DFT results

Formula  Symmetry  Case  experimental value  Theory  Remark  Result
CrB-type YSi  -  -  -  r2SCANh  -  V/N 21.6 Å³ per atom
monazite EuPO$_4$  -  -  bulk modulus = 127 GPa (polycrystal)  r2SCAN+D4  -  B$_0$ 121 GPa
monoclinic ZnAs$_2$  -  -  volume = 23.29 Å³/atom (diffraction)  HSE06+D3  -  V/N 22.5 Å³ per atom
2H-MoSe$_2$  -  -  a = 3.288, c = 12.92 Å (2H)  B3LYP  it relaxed far from the starting structure  lattice constant a 3.360 Å; cell parameter along the c axis 19.748 Å
tetragonal spinel NbZnLiO$_4$  P4$_3$22  -  -  DFT-HSE06  -  clamped-ion dielectric permittivity ε(∞) 3.90
OsAl2  I4/mmm  -  -  HSEsol  -  enthalpy of formation -0.72 eV per atom
Pt2Al3  P-3m1  -  formation enthalpy = -475 kJ/mol (quoted from the de Boer and Pretorius compilations)  rev-vdW-DF2  -  enthalpy of formation -1.00 eV per atom
AuEr  Pm$\bar{3}$m  -  a = 3.535 Å (diffraction)  r2SCAN+rVV10  -  lattice constant a 3.517 Å
titanite (TiCaSiO$_5$)  C2/c  -  -  B3LYP  -  rigidity modulus μ of the isotropic aggregate 78.6 GPa; tensile modulus (isotropic) 196 GPa; ν$_{iso}$ 0.249; c$_{11}$ 182 GPa; c$_{12}$ 78.7 GPa; c$_{13}$ 63.7 GPa
SnAu$_2$K$_2$S$_4$  P$\bar{1}$  based on the r²SCAN-rVV10 crystal structure  -  mBJ  -  computed direct band gap 2.72 eV
ilmenite TiCoO$_3$  -  -  a = 5.066, c = 13.918 Å (ilmenite type, 298 K, X-ray diffraction)  r2SCANh  -  lattice constant a 5.049 Å; cell parameter along the c axis 13.836 Å
YCd4O(BO3)3  Cm  -  volume = 11.94 Å³/atom (293 K, diffraction)  HSEsol  -  V/N 11.6 Å³ per atom
MgGa2S4  C2/c  -  -  PBE0  -  low-frequency dielectric constant 9.1
Zn$_2$CaN$_2$  P$\bar{3}$m1  structure relaxed at the r²SCAN level  band gap = 1.9 eV (crystalline Zn2CaN2, powder, 300 K, optical absorption)  evGW0  -  computed band gap 2.07 eV
ceria (CeO2)  Fm-3m  on the r2SCAN structure  refractive index = 2.33  r2SCAN with independent particles and r2SCAN's gap, at 589 nm  -  RI 3.15; Δn 0.000
Fe2(SeO3)3  P63/m  -  -  BEEF-vdW  -  computed band gap 1.28 eV